At the DFT-HSE06 level, cubic ordered Mg0.25Cd0.75Te [P-43m, No. 215] shows a calculated electronic band gap of 1.99 eV.
According to DFT-HSE06, trigonal NaScP2S6 [P-31c, No. 163] has a calculated electronic band gap of 3.61 eV.
At the DFT-r2SCAN level, orthorhombic BaCu3O4 [Cmmm, No. 65] shows a calculated electronic band gap of 0.58 eV.
According to evGW0, orthorhombic Mg2ZnS3 [Cmc21, No. 36] has a calculated electronic band gap of 5.20 eV.
At the DD-RSH-CAM with spin-orbit coupling level, orthorhombic CdZn4Se4S [Imm2, No. 44] shows a calculated electronic band gap of 2.79 eV.
According to HSEsol, monoclinic Cs4PrSc3P8S28 [C2, No. 5] (remark: 4f levels left out) has a calculated electronic band gap of 3.14 eV.
According to HSEsol, CaIn2O4 [Fd-3m] has a calculated electronic band gap of 3.60 eV. When CaIn2O4 (orthorhombic, Pnma) is measured, the band gap is 3.88 eV (powder, diffuse reflectance).
According to DFT-HSE06, monoclinic K2Dy4Cu4S9 [C2/m, No. 12] (remark: 4f levels left out) has a calculated electronic band gap of 1.73 eV.
At the DFT-HSE06 level, Pb3O4 [Pbam] shows a calculated electronic band gap of 1.87 eV. Measurements on Pb3O4 (red lead, P42/mbc) find a band gap of 2.25 eV.
According to DFT-r2SCAN, triclinic Bi4Nb2O11 [P-1, No. 2] has a calculated electronic band gap of 2.69 eV.
At the DFT-HSE06 level, monoclinic Hg2As3Br [C2/c, No. 15] shows a calculated electronic band gap of 1.46 eV.
According to DFT-HSE06, tetragonal LiHgPS4 [I-4, No. 82] has a calculated electronic band gap of 3.38 eV.
According to HSE06 with spin-orbit coupling, monoclinic ZrSi2O6 [C2/c, No. 15] has a calculated electronic band gap of 6.79 eV.
According to an optimally tuned hybrid with spin-orbit coupling, monoclinic Cu2CdGeSeS3 [Cm, No. 8] has a calculated electronic band gap of 1.54 eV.
At the vdW-DF3-opt2 level, rhombohedral SmGeO [R-3m, No. 166] (remark: 4f levels left out) shows a calculated electronic band gap of 0.74 eV.
According to GW (G₀W₀@r2SCAN), In2SbP [I-42d] (start: r²SCAN) has a calculated electronic band gap of 0.72 eV.